PbSc$_{2}$NbO$_{6}$ [R32] by MACE-MPA-0 (machine-learned potential) => volume 13.4 Å³/atom
PbGe$_{2}$C [P$\bar{6}$m2] by PW91 => formation energy 0.68 eV/atom
delta-CsPbI$_{3}$ [Pnma] by PBEsol => calculated band gap 2.38 eV
B3 ZnO, uniaxial strain ε = -1.5% along [111] by PET-OMat-S (machine-learned potential) => volume 12.3 Å³/atom; vs measured: unstrained ZnO (P63mc): volume 11.90 Å³/atom (293 K, diffraction)
ScNi$_{2}$Se$_{3}$F [P$\bar{6}$m2] by PET-OMat-S (machine-learned potential) => elastic constant C44 33.68 GPa, Poisson's ratio (Hill average) 0.325, longitudinal speed of sound in a polycrystal 4.728 km/s, transverse speed of sound in a polycrystal 2.407 km/s, elastic Debye temperature 312.1 K
PbGe [F$\bar{4}$3m] by PBE (remark: without LO-TO splitting) => highest zone-center phonon frequency 168 cm-1
Pb3SSe2 [C2/m], +3.6% biaxial strain in the (001) plane, other dimensions held by r2SCAN+rVV10 => energy relative to the unstrained cell 26.09 meV/atom, mean in-plane stress, positive in tension 3.842 GPa
LiVO$_{2}$ [I4$_{1}$/amd] by PBE => lattice constant a 5.810 Å, lattice constant c 8.349 Å, density 4.237 g/cm³, mean distance to the nearest neighbour 2.036 Å; vs measured: LiVO2 (R-3m): density 4.4 g/cm³